Calculated properties

monoclinic Sc4InGaN6 (scandium indium gallium nitride) (C2/m) / PBEsol / direction-averaged hole mass mh (harmonic mean): 0.537 m_0
PbSiCS, free-standing 2D crystal / r²SCAN / calculated band gap: 0.87 eV
rock-salt strontium oxide / LAK / formation energy from the elements: -3.03 eV per atom; vs experiment: formation enthalpy -592.3 kJ/mol (298 K)
Ga5SbSe2Te7 (P3m1) / LDA (remark: doubtful: it includes the strain energy of another functional's geometry) / formation energy from the elements: -0.19 eV per atom
tetragonal silver(II) oxide (P42/mmc) / PBE / density of states within about 0.2 eV of the Fermi energy: 0.446 states/eV per atom / mean Fermi velocity ⟨vF⟩: 3.539 10⁵ m/s
Y2Ag2MgSn (P3m1) / revPBE / formation energy from the elements: -0.37 eV per atom
trigonal ordered In0.5Al0.5As (P-3m1), using the GaAlAs2 cell parameters / r2SCAN+D3(BJ) / density of states within about 0.2 eV of the Fermi energy: 0.236 states/eV per atom / mean Fermi velocity ⟨vF⟩: 6.591 10⁵ m/s
double perovskite LiBa2ReO6 (Fm-3m) / MACE-MPA-0 (machine-learned potential) / volume: 14.0 Å3/atom
rhombohedral intermetallic TiNbCo4 (R-3m) / PBEsol / formation energy from the elements: -0.28 eV per atom
corundum-type indium oxide / PBE / structural energy difference relative to the Pbca form: -11.63 meV per atom
TiSi (Cmmm), +2% biaxial strain in the (001) plane / SCAN / density of states within about 0.2 eV of the Fermi energy: 0.571 states/eV per atom / energy difference ΔE with respect to the unstrained lattice: 5.641 meV per atom / avg. in-plane stress (+ = tension): 3.100 GPa
monoclinic ordered W0.5Mo0.5Si2 (P2), +4.5% [100] uniaxial strain / PET-OMat-S+D3(BJ) (machine-learned potential) / energy difference ΔE with respect to the unstrained lattice: 26.83 meV per atom / longitudinal stress in uniaxial tension (+) or compression (−): 13.70 GPa
orthorhombic ordered Ga0.75Al0.25P (Amm2), -1% (001) biaxial strain / PBE / electron effective mass: 0.32 m_0
anatase TiO2 (I41/amd), +2% biaxial strain in the (001) plane / LDA / volume: 11.2 Å3/atom; vs experiment: unstrained TiO2 (I41/amd): volume 11.37 Å³/atom (298 K, diffraction)
orthorhombic ordered WS1.5Te0.5 (Imm2), +1% [100] uniaxial strain / mBJ / electron effective mass: 0.48 m_0
rock-salt GeS (Fm-3m), at 10 GPa / LDA (remark: without LO-TO splitting) / top zone-centre optical mode: 33 cm⁻¹
Hf2TiWSi8 (C222), +2.25% shear strain between [001] and [100] / PET-OMAD-S (machine-learned potential) / energy difference ΔE with respect to the unstrained lattice: 2.232 meV per atom / shear stress σs: 2.207 GPa
orthorhombic intermetallic FePtPdNi (Cmmm), +1.5% biaxial strain in (001), no Poisson relaxation / PBE / average distance from each atom to its closest neighbor: 2.626 Å / distance from nickel to the closest atom in its first coordination shell: 2.580 Å / maximum first-shell Ni–neighbour separation r_max: 2.858 Å
monoclinic Co2NiSn2S2 (cobalt nickel tin sulfide) (C2/m), +2% [001] uniaxial strain, lateral dimensions fixed / PBEsol / density of states within about 0.2 eV of the Fermi energy: 0.781 states/eV per atom / energy difference ΔE with respect to the unstrained lattice: 3.315 meV per atom / longitudinal stress in uniaxial tension (+) or compression (−): 3.461 GPa
monoclinic SbNbCl8 (C2/m) / PBE+D3(BJ) / volume: 26.7 Å3/atom
trigonal TaSi3C4 (P3m1), +1.6% [11-20] uniaxial strain, lateral dimensions fixed / PBEsol / average distance from each atom to its closest neighbor: 1.933 Å / distance from silicon to the closest atom in its first coordination shell: 1.898 Å / maximum first-shell Si–neighbour separation r_max: 1.928 Å
trigonal ordered Ga0.5Al0.5N (P3m1), -1.6% (11-20) biaxial strain / GW (G₀W₀@PBE) / calculated minimum vertical band gap: 4.035 eV
rhombohedral aluminum telluride (R3) / PBEsol (remark: doubtful) / low-frequency dielectric constant: 12.5
orthorhombic Pb2TiSnO6 (lead titanium tin oxide) (Pmm2) / PBEsol / electron effective mass: 0.59 m_0
monoclinic Sn4Cd2S3Se3 (P2/m), +1% (100) biaxial strain / PBEsol / maximum first-shell Se–neighbour separation r_max: 2.988 Å / out-of-plane strain normal to (100): -1.049 %
Li4Cl3Br (C2/m), +1.5% biaxial strain in the (001) plane / MACE-MPA-0 (machine-learned potential) / volume: 18.6 Å3/atom
trigonal intermetallic Fe2Co5Ni3 (P3m1) / SevenNet-0 (machine-learned potential) / Hill shear modulus: 66.52 GPa / modulus of elasticity (Hill average): 176.9 GPa / elastic modulus C11: 273.4 GPa / elastic modulus C12: 119.4 GPa / elastic modulus C13: 94.20 GPa / elastic modulus C33: 414.8 GPa
tetragonal PbSi2C3 (I-4m2) / PBE / volume: 12.8 Å3/atom
lonsdaleite silicon / PET-OMat-S (machine-learned potential) / min. optical phonon freq. at Γ (imag. as negative): 118.5 cm⁻¹
stannite Cu2HgSiTe4 (I-42m), +0.75% uniaxial strain along [110] / r²SCAN / a: 6.176 Å / c-axis lattice parameter: 11.79 Å / density ρ: 6.399 g/cc / average distance from each atom to its closest neighbor: 2.598 Å / distance from copper to the closest atom in its first coordination shell: 2.573 Å / maximum first-shell Cu–neighbour separation r_max: 2.576 Å; vs experiment: unstrained Cu2HgSiTe4 (tetragonal, I-42m): a = 6.092, c = 11.831 Å, density 6.5416 g/cm³ (calculated from X-ray cell)
germanium selenide, free-standing 2D crystal, biaxially strained in plane by +0.5% / r²SCAN (remark: doubtful) / ionization potential (IP): 5.91 eV
rhombohedral In2AlGaO6 (indium aluminum gallium oxide) (R3), -2% (0001) biaxial strain / PBE / energy difference ΔE with respect to the unstrained lattice: 11.79 meV per atom / avg. in-plane stress (+ = tension): -8.474 GPa